Simulation summary

Task: estimate the optPBE-vdW result for monoclinic In₂S₃ (indium sulfide) (Cm, #8).
Answer: atomic volume 24.1 Å^3/atom
When In2S3 (R-3c) is measured, the volume is 21.83 Å³/atom (diffraction).

Task: estimate the PBEsol result for tetragonal B₂PN (I4̄2d, #122).
Answer: atomic volume 8.5 Å^3/atom

Task: estimate the r²SCAN result for trigonal BaCe₂Se₃ (P3̄m1, #164) (remark: doubtful).
Answer: atomic volume 30.1 Å^3/atom

Q: What does PET-MAD-S 1.6 (machine-learned potential) give for rhombohedral ordered Mg₀.₈Cd₀.₂S (R3m, #160)?
A: The atomic volume is 23.2 Å^3/atom.